Computed values

With r2SCAN meta-GGA, we obtain for FeS (iron(II) sulfide) in P6̄m2, no. 187 (at 3 gigapascals) (remark: not the ground state) a magnetic moment of 1.90 μB/atom.

Calculations on ScSH in P6̄m2, no. 187 with HSEsol yield a calculated smallest direct gap of 1.551 eV.

With PET-OMat-S (machine-learned potential), we obtain for K₂MnGeF₆ in R3̄, no. 148 a volume of 16.3 Å³/atom.

Calculations on Co₂AgCu in P4mm, no. 99 with EAM (force field) yield a lowest optical phonon at the zone centre (negative if imaginary) of 96.26 cm⁻¹.

Calculations on Cu₂ZnGeS₄ (copper zinc germanium sulfide) in P1, no. 1 with PET-MAD-S 1.6 (machine-learned potential) yield an energy relative to the I-42m order of 6.121 meV/atom.

With SevenNet-0+D3(BJ) (machine-learned potential), we obtain for Ba₂ScBiPb₂O₉ in Cmmm, no. 65 a volume of 15.2 Å³/atom.

Calculations on Hf₆AlGaP in P6̄, no. 174 with MACE-MPA-0 (machine-learned potential) (remark: without LO-TO splitting) yield a highest zone-center phonon of 280 cm-1.

Calculations on RuPt2Ni2Al5 in P4mm with DFT (PBEsol) yield a lattice constant a of 2.998 Å, a lattice constant c of 14.53 Å, a density of 9.457 g/cm³ and a mean distance to the nearest neighbour of 2.539 Å.

With PET-OMat-S (machine-learned potential), we obtain for Zr₃Pt₂NiSi₃ in Imm2, no. 44 a shear modulus (Hill average) of 73.34 GPa, a Young's modulus (Hill average) of 189.5 GPa, a Poisson's ratio (Hill average) of 0.292, a longitudinal speed of sound in a polycrystal of 5.524 km/s, a transverse speed of sound in a polycrystal of 2.996 km/s and an elastic Debye temperature of 378.2 K.

Calculations on Zr₂CdN in Cmcm, no. 63 (in the Zr₂ZnN lattice) with DFT (PBEsol) yield an elastic Debye temperature of 448.7 K.

With PET-MAD-S 1.6 (machine-learned potential), we obtain for K₂TeCl₄Br₂ in I4/mmm, no. 139 a formation energy of -1.39 eV/atom.

Calculations on NbAg₄ in C2/m, no. 12 with DFT (PBEsol) yield a density of states within about 0.4 eV of the Fermi level of 0.807 states/eV per atom, a shear modulus (Hill average) of 37.43 GPa, a Young's modulus (Hill average) of 103.3 GPa, a highest zone-centre vibration of the computed cell of 196.2 cm⁻¹, a Poisson's ratio (Hill average) of 0.379 and a longitudinal speed of sound in a polycrystal of 4.301 km/s.

Experiment gives UAsTe (I4/mmm) an ordered moment of 1.59 μB (for U, 4.2 K, neutron powder diffraction). Calculations on UAsTe in P4/nmm, no. 129 with MVS yield a density of states within about 0.2 eV of the Fermi level of 0.884 states/eV per atom, a spin polarisation near the Fermi level of 80.47 % and a largest spin moment on one atom of 2.319 μB.

With r2SCAN meta-GGA, we obtain for GeSn₈C in R3m, no. 160 a lattice constant a of 4.379 Å, a lattice constant c of 54.48 Å, a density of 5.694 g/cm³, a mean distance to the nearest neighbour of 2.602 Å, a shortest distance from C to its first shell of neighbours of 2.191 Å and a longest distance from C to its first shell of neighbours of 2.191 Å.

With DFT (PBEsol), we obtain for SrCuCrS₃ in P2₁/m, no. 11 (magnetic ordering: 90° spiral) a mean distance to the nearest neighbour of 2.419 Å.

With PBEsol+SOC, we obtain for B2 MnPd in Pm3̄m, no. 221 ((001) in-plane biaxial strain of -2.4%) (remark: not the ground state) a magnetic moment of 2.22 μB/atom.